DFT results

GGA-PBEsol gives copper niobate (C2/m, No. 12) (remark: not the ground state) a magnetic moment of 0.11 μB/atom.
r²SCAN gives CsNiO2 (Cmcm) (spins ferromagnetic) a magnetic moment of 0.25 μB/atom.
LDA predicts that Fe2Pd6CuAg (Cm) has a magnetic moment of 0.73 μB/atom.
When unstrained NaCrTe2 (P-3m1) is measured, the saturation moment per atom is 0.65 μB (single crystal, in a saturating field, 2 K, SQUID magnetometry). r²SCAN gives NaCrTe2 (R-3m) (on the lattice of AgCrTe2) a magnetic moment of 0.75 μB/atom.
HSE gives Al2V (I4/mmm, No. 139) (remark: not the ground state) a magnetic moment of 0.35 μB/atom.
M06-SX predicts that PdMnSeS3 (Cm, No. 8) has a magnetic moment of 0.50 μB/atom.
r²SCAN predicts that GaRhV3Te8 (R3m, No. 160) has a magnetic moment of 0.36 μB/atom.
GGA-PBEsol predicts that Sn2InFe3 (P6/mmm, No. 191) (at a pressure of 8 GPa) has a magnetic moment of 0.00 μB/atom.
sX-LDA gives PtSn2V2S10 (P-3m1) a magnetic moment of 0.13 μB/atom.
r²SCAN+SOC predicts that double perovskite CoFeLa2O6 (R-3, No. 148) (-0.75% [0001] uniaxial strain) has a magnetic moment of 0.50 μB/atom.
HISS predicts that tetragonal bilayer strontium ruthenate (under biaxial strain of +1% in the (110) plane) has a magnetic moment of 0.33 μB/atom.
HISS gives Ni2Fe7 (P-3m1, No. 164) (under biaxial strain of +3.6% in the (0001) plane) (remark: doubtful: the cells may be in different spin or electronic states, so their differences needn't come from the stated change) a magnetic moment of 2.47 μB/atom.
LDA predicts that double perovskite strontium nickel tungstate (I4/m, No. 87) has a magnetic moment of 0.20 μB/atom.
vdW-DF-cx predicts that Co3Cr (Pmmn, No. 59) has a magnetic moment of 0.22 μB/atom.
rVV10 predicts that Mg3Co2Mn (P4/mmm, No. 123) has a magnetic moment of 0.98 μB/atom.
r²SCAN predicts that NpAsTe (P4/nmm, No. 129) has a magnetic moment of 1.18 μB/atom.
r²SCAN+SOC gives FeLuSi (P-62m, No. 189) a magnetic moment of 0.84 μB/atom.
MVS gives chromium nitride (I4/mmm, No. 139) (+2% biaxial strain parallel to (110), zero out-of-plane strain) a magnetic moment of 0.00 μB/atom.
r²SCAN predicts that PdCoCu4 (Pmmm) has a magnetic moment of 0.30 μB/atom.
In experiments on CuUP2 (I4/mmm), the net moment is 0.245 μB/atom (by magnetic measurements, on a single crystal). GGA-PBEsol predicts that CuUP2 (I4/mmm, No. 139) (under biaxial strain of +1.5% in the (001) plane) has a magnetic moment of 0.38 μB/atom.
GGA-PBEsol predicts that InPu2Ge (P4/mmm, No. 123) (remark: not the ground state) has a magnetic moment of 0.00 μB/atom.
HSE predicts that Co4AgRu5 (P4/mmm) (-2% uniaxial strain along [100]) (remark: doubtful) has a magnetic moment of 1.67 μB/atom.
r²SCAN-L gives Rb2MnFeC6N6 (Fm-3m) a magnetic moment of 0.06 μB/atom.
GGA-PBEsol predicts that GaCoGe (P4/nmm, No. 129) has a magnetic moment of 0.16 μB/atom.
GGA-PBEsol gives Ni2AuZn (P4/mmm) (at 2.5 GPa) a magnetic moment of 0.12 μB/atom.
r²SCAN predicts that NiCoPt6Fe4 (P4/mmm, No. 123) has a magnetic moment of 1.49 μB/atom.
GGA-PBEsol predicts that ZnPt2Mn (R-3m, No. 166) has a magnetic moment of 0.00 μB/atom.
rVV10+U predicts that PuO (R-3m) has a magnetic moment of 0.00 μB/atom.
r²SCAN predicts that Ga8RuU2 (P4/mmm, No. 123) (+2.4% [001] uniaxial strain) (remark: not the ground state; doubtful) has a magnetic moment of 0.46 μB/atom.
GGA-PBEsol gives CrMgF5 (C2/c, No. 15) (udud magnetic order) a magnetic moment of 0.00 μB/atom.
GGA-PBEsol gives MnV3Zn2O8 (R-3m, No. 166) (under biaxial strain of -1.5% in the (0001) plane) a magnetic moment of 0.67 μB/atom.
PBEsol+SOC gives VBaO2H (P4/mmm, No. 123) a magnetic moment of 0.37 μB/atom.